According to SCAN0, Na2ZnSiS2Se2 (Fmm2) (biaxial ε∥ = -1.2%, (010) plane) has a theoretical energy band gap of 3.0 eV.

When CsBr3 (Pnma) is measured, the formation enthalpy is -432.6 kJ/mol (298.15 K, National Bureau of Standards evaluation of measurements). According to PET-OMAD-S (machine-learned potential), CsBr3 (P-1) has an E_form of -1.1 eV atom⁻¹.

According to DFT-PBEsol, vacancy-ordered double perovskite Rb2ZrCl6 has an E_form of -2.0 eV atom⁻¹.

At the DFT-PBEsol level, CuGeSb (P213) shows an E_form of 0.1 eV atom⁻¹.

At the DFT-HSE06 level, Zr2NbB6 (P6/mmm) shows a DOS within ~0.2 eV of EF of 0.181 states/eV per atom.

At the DFT-r2SCAN level, Ta5Nb3Pt2 (Amm2) shows an E_form of -0.2 eV atom⁻¹.

At the DFT-PBEsol level, Ta3W2Ti (Cmm2) (remark: without LO-TO splitting) shows a top zone-centre optical mode of 198 cm-1.

At the rVV10 level, AuPt2Zn (I-4m2) (biaxial ε∥ = -1%, (001) plane) shows a DOS within ~0.2 eV of EF of 0.625 states/eV per atom and an average vF of 4.093 10⁵ m/s.

Experimentally, GaP (zincblende, F-43m) has a Debye temperature of 460 K (300 K). At the DFT-PBEsol level, GaP (Cmc21) shows a Debye temperature ΘD from the average sound velocity of 432.1 K.

At the DFT-PBEsol level, In2PTe (P4/mmm) shows a DOS within ~0.4 eV of EF of 0.289 states/eV per atom and a maximum phonon frequency at Γ (simulation cell) of 192.5 cm-1.

At the vdW-DF level, Zr2TiSiO8 (C222) shows a theoretical Eg (direct) of 2.624 eV.

Experiment gives RuSi (phase not stated) a formation enthalpy of -67 kJ/mol (298 K). According to MACE-MPA-0 (machine-learned potential), RuSi (Pnma) has an E_form of -0.6 eV atom⁻¹.

According to DFT-PBEsol, ordered Mg0.75Cd0.25O (Pmmm) has a polycrystalline shear modulus in the Voigt-Reuss-Hill approximation of 91.87 GPa, a polycrystalline Young's modulus (Hill) of 230.2 GPa, an isotropic Poisson ratio (VRH) of 0.253, an aggregate compressional wave velocity VP of 7.480 km s⁻¹ and a polycrystalline transverse sound velocity of 4.303 km s⁻¹.

At the DFT-PBEsol level, VIrCo (P63/mmc) (biaxial ε∥ = +1.5%, (0001) plane) shows a DOS within ~0.2 eV of EF of 0.706 states/eV per atom, an energy relative to the unstrained structure of 11.09 meV atom⁻¹ and a mean in-plane normal stress in the tension-positive convention of 9.436 GPa.

Measurements on PtS (P42/mmc) find an optical gap of 0.8 eV (298 K). At the WC level, PtS (P42/mmc) shows a theoretical Eg (direct) of 0.374 eV.

According to rVV10, Sn2SiS2Se4 (P3m1) has a V/N of 24 Å3/atom.

At the DFT-HSE06 level, WMo2 (Fmmm) shows a theoretical energy band gap of 0.0 eV.

At the DFT-r2SCAN level, YRuGe3 (I4mm) shows a softest optical mode frequency at q = 0 (negative if unstable) of 91.62 cm-1.

At the HISS+SOC level, Pb2HfTiO6 (Imm2) (at 8 GPa) shows a V/N of 13 Å3/atom.

At the PET-OMAD-S (machine-learned potential) level, MgYNO (P4/mmm) shows a bulk modulus K of 154 GPa.

According to DFT-r2SCAN, RbTlSn2Cl6 (R3) (remark: doubtful: it relaxed to a cell whose proportions differ from the given one's by over 8%) has a V/N of 33 Å3/atom.

According to DFT-r2SCAN, K2TiO3 (Imm2) has a V/N of 16 Å3/atom.

According to r2SCAN+D4, hexagonal InGaO3 (P63/mmc) (-1.5% axial strain in the [11-20] direction) (remark: without LO-TO splitting) has a top zone-centre optical mode of 681 cm-1.

According to DFT-r2SCAN, ordered Sr0.5Ba0.5Br (R-3m) (at the lattice parameters of SrCaBr2) has a DOS within ~0.2 eV of EF of 0.640 states/eV per atom and an average vF of 3.572 10⁵ m/s.